DFT results

Task: estimate the hybrid DFT (HSE06) result for Cu2GeSe3 in Cmc21 (-1.5% biaxial strain in the (010) plane).
Answer: a 11.63 Å, cell length b 6.926 Å, c-axis lattice parameter 6.407 Å, density ρ 5.620 g/cc, nearest-neighbor distance averaged over all atoms 2.370 Å and min. Cu–1NN distance 2.402 Å
When unstrained Cu2GeSe3 (tetragonal) is measured, the density is 5.57 g/cm³ (300 K).

Task: estimate the DFT (LDA) result for MoCr$_8$ intermetallic in I4/mmm, tetragonal.
Answer: density of states within about 0.2 eV of the Fermi energy 0.730 states/eV per atom

Task: estimate the AM05 result for scandium boride (ScB$_{12}$) in Fm$\bar{3}$m, cubic (pressurized to 6 GPa).
Answer: calculated energy gap 0.00 eV
Experimentally, ScB12 (phase not stated) at ambient pressure has a band gap of 0 eV (a metal, no gap).

Q: What does DFT (r2SCAN) give for sodium tungsten oxide (Na$_4$WO$_5$) in I4, tetragonal?
A: The E$_{form}$ is -2.15 eV atom⁻¹.

Q: What does MN12-SX give for cesium mercury telluride (Cs$_2$HgTe$_2$) in C2/m, monoclinic?
A: The calculated minimum direct band gap is 1.836 eV.

Q: What does MVS give for C$_2$H$_{12}$Ga$_2$N$_2$ in P2$_1$/c, monoclinic (remark: doubtful)?
A: The hole conductivity effective mass (directional harmonic mean) is 2.420 m0.

Task: estimate the SevenNet-0 (machine-learned potential) result for Hf4MoSi3 in I4/mcm (+0.8% biaxial strain in the (110) plane).
Answer: strain energy per atom 1.481 meV/atom and mean in-plane normal stress in the tension-positive convention 1.720 GPa

Q: What does non-SCC DFTB+LJ (tight binding) give for C6H6 in Pbca?
A: The calculated minimum direct band gap is 5.460 eV.
Experimentally, it has a band gap of 7.6 eV (lower end of the quoted range of measured gaps).

Task: estimate the r2SCAN+D3(BJ) result for C$_{18}$H$_{10}$S$_4$ in P$\bar{1}$, triclinic (pressurized to 4 GPa) (remark: doubtful).
Answer: hole conductivity effective mass (directional harmonic mean) 0.807 m0

Task: estimate the DFT (LDA) result for Y2WMoSi2C in Cm (-1% uniaxial strain along [001]).
Answer: density of states within about 0.2 eV of the Fermi energy 0.278 states/eV per atom

Task: estimate the HISS+SOC result for AuIn$_2$ intermetallic in Fm$\bar{3}$m, cubic ((110) in-plane biaxial strain of +1.5%).
Answer: calculated energy gap 0.00 eV
When unstrained AuIn2 (Fm-3m) is measured, the band gap is 0 eV (a metal, no gap).

Task: estimate the DFT (PBEsol) result for Cu2HgSnS4 in Aem2.
Answer: volume 21.1 Å³/atom

Task: estimate the PET-OMat-S (machine-learned potential) result for niobium vanadium carbide (NbV$_7$C$_8$) in P3m1, trigonal.
Answer: volume 10.4 Å³/atom

Task: estimate the MS0 result for Zr7Mo in P4/mmm.
Answer: density of states within about 0.2 eV of the Fermi energy 1.491 states/eV per atom

Task: estimate the DFT (PBEsol) result for Si7C in Pm (+1% biaxial strain in the (100) plane).
Answer: density of states within about 0.2 eV of the Fermi energy 0.092 states/eV per atom, strain energy per atom 2.570 meV/atom and mean in-plane normal stress in the tension-positive convention 2.378 GPa

Task: estimate the DFT (r2SCAN) result for tetragonal Nb$_5$Ge$_3$ ((100) in-plane biaxial strain of -0.5%).
Answer: density of states within about 0.4 eV of the Fermi energy 0.411 states/eV per atom, strain energy per atom 1.036 meV/atom and mean in-plane normal stress in the tension-positive convention -2.013 GPa